DFT results

| Compound | Space group | experiment | Method | Remark | Result |
|---|---|---|---|---|---|
| YSc2GaN4 | I4/mmm | - | revPBE | - | formation energy from the elements -1.14 eV per atom |
| tetragonal ordered Sc₀.₆In₀.₄N | I4/mmm, #139 | - | PET-OMat-S+D3(BJ) (machine-learned potential) | without LO-TO splitting | highest Γ-point phonon frequency 621 1/cm |
| B1 zinc oxide | - | ZnO (P63mc): volume = 11.90 Å³/atom (298 K, diffraction) | LDA | - | atomic volume 9.4 A^3/atom |
| cubic FeCoNiPb | F-43m, #216 | - | PBE | - | net magnetic moment μ 1.09 μ_B/atom |